First-principles data

Crystal & Symmetry & System & observed & Theory & Remark & Result \\
\hline
LaPd5(21-31) surface & #191 & - & - & DFT-r2SCAN & - & E_surf 1.47 J/m^2 \\
Ga4GeSb2Te & #82 & carriers: electrons & - & DFT-HSE06 & - & smallest vertical energy difference, up to 5 eV, between the electron band and the next band near the conduction band edge in HSE06 0.31 eV \\
ScZnAl & #71 & - & - & DFT-r2SCAN & - & ΔHf -0.47 eV atom⁻¹ \\
BeZnSi2P4 & #82 & - & - & r2SCANh & - & V/N 17.7 Å³/atom \\
TlHfTe2 & #164 & - & - & r2SCAN+rVV10 & - & V/N 30.0 Å³/atom \\
orthorhombic SrNbO3 & - & - & - & DFT-r2SCAN & - & RMS Fermi velocity vF,rms 6.67 10⁵ m/s \\
Tl3S2 & #4 & - & - & HSE06 with spin-orbit coupling & - & energy gap Eg from the HSE06 hybrid functional with spin–orbit interaction 1.56 eV; spin splitting at the top of the valence band with the HSE06 hybrid functional 5 meV; CBM spin splitting (HSE06) 60 meV; valley splitting energy at the top of the valence band with the HSE06 hybrid functional 0.000 meV; HSE06+SOC band gap indirectness (E_dir − Eg) 0.11 eV \\
Ce3SbTe2 & #164 & - & - & r2SCAN+rVV10 & the magnetic order is undecided & total magnetic moment per atom 0.16 μB/atom \\
Sr3GeO5 & #108 & - & - & G0W0@r2SCAN & - & G₀W₀ onset energy for fast impact ionization by hot electrons 10.97 eV; calculated G0W0 band gap used for the impact ionization rates 5.32 eV; onset energy of fast impact ionization for holes (G0W0) 13.9 eV; G0W0 quasiparticle lifetime of electrons 15 eV above the conduction band minimum 1.47 fs \\
scheelite-type CaMoO4 & #88 & temperature: 300 & thermal conductivity 3.97 W/(m K) (298 K) & Boltzmann equation in the hybrid HSE06 & - & HSE06-BTE ⟨κl⟩ at 300 K 2.90 W/(m K); lowest directional lattice thermal conductivity at 300 K from the Boltzmann transport equation with HSE06 2.68 W/(m K); κph anisotropy ratio (max/min, 300 K, HSE06-BTE) 1.12; average phonon linewidth as a percentage of frequency at 300 K from a BTE calculation at the HSE06 level 2.78 %; relative coherence contribution to the lattice thermal conductivity at 300 K (BTE, HSE06) 12.89 % \\
CuHg2InSe4 & #82 & temperature: 300 & - & DFT-HSE06 & - & relative contribution of four-phonon processes to the scattering of heat-carrying modes at 300 K, from the Boltzmann transport equation with HSE06 31.7 %; Λ at κ_cum/κL = 0.5 (HSE06 phonon BTE, 300 K) 60.2 nm \\
CdUO4 & R-3m & - & CdUO4 (Cmmm): volume 14.09 Å³/atom (diffraction) & DFT-HSE06 & - & V/N 12.5 Å³/atom \\
Zr5C3N2 & R-3m & - & - & DFT-r2SCAN & - & ΔHf -1.43 eV atom⁻¹ \\
CaGdPt4 & #216 & - & - & DFT-r2SCAN & the magnetic order is undecided & maximum local magnetic moment 7.08 Bohr magnetons; Js 0.75 T; absolute DOS spin polarization at EF 17 %; FM stabilisation energy against the most favourable competing order -1 meV per magnetic atom \\
CaCe(AsO4)2 & #119 & - & - & r2SCAN+rVV10 & - & bulk modulus B 126 GPa \\
Sc4C3 & #220 & - & - & r2SCAN+rVV10 & - & shear modulus 74 GPa; Young's modulus E 185 GPa \\
NaLu2F7 & #35 & - & - & DFT-r2SCAN & - & calculated Kane energy at the minimum direct band gap 0.29 eV; calculated offset of the absorption edge above Eg 0.37 eV \\
Ge3AsP2 & C2/m & - & - & r2SCAN+rVV10, quasi-harmonic to first order & - & mean αL (r²SCAN, 300–1000 K) 6.6 10⁻⁶/K; r2SCAN thermal pressure coefficient at 300 K 0.40 MPa/K; thermodynamic Gruneisen parameter γth at T = 300 K from the r2SCAN meta-GGA 0.24; αV/3 at 300 K (r2SCAN) 6.3 10⁻⁶/K; r2SCAN lattice thermal expansion coefficient (1/a)(da/dT) at 300 K 7.7 10⁻⁶/K; linear thermal expansion coefficient along the b axis at 300 K (r2SCAN) 5.5 10⁻⁶/K \\
PbTi2O6 & #60 & - & - & r2SCANh & - & static relative permittivity 39.4 \\
LiMg2InTe4 & I-42m & - & - & perturbation theory (r2SCAN) & - & high-frequency dielectric constant ε∞ used in the AMSET calculation 5.7 \\
Ag2HgSnTeS3 & #1 & - & - & DFT-r2SCAN & - & V/N 26.8 Å³/atom \\
KPd2Pb2 & #139 & - & - & DFT-r2SCAN & - & ⟨ε2^inter⟩ (λ = 800–2500 nm) 13.6; mean absorption cross section per unit volume of a small sphere in water at wavelengths from 700 to 1350 nm 7.8 μm² per μm³; mean absorption cross section per unit volume of a small sphere in water at wavelengths from 400 to 700 nm 24.6 μm² per μm³ \\
Ga4GeBi2Se & #121 & - & - & r2SCAN+rVV10 & without scattering by electrons & lattice thermal conductivity along the a axis at 300 K from the Boltzmann transport equation with r2SCAN 6.00 W/(m K); b-axis κl at T = 300 K obtained by solving the BTE with the r²SCAN functional 6.00 W/(m K); κL,c(300 K) from DFT (r2SCAN) + phonon BTE 4.68 W/(m K); r2SCAN-BTE orientationally averaged lattice thermal conductivity at 300 K in the isotopically pure limit 5.60 W/(m K); maximum directional lattice thermal conductivity at 300 K from the Boltzmann transport equation with r2SCAN 6.00 W/(m K) \\
TiVC2 & #166 & - & - & DFT-PBEsol & - & V/N 9.3 Å³/atom \\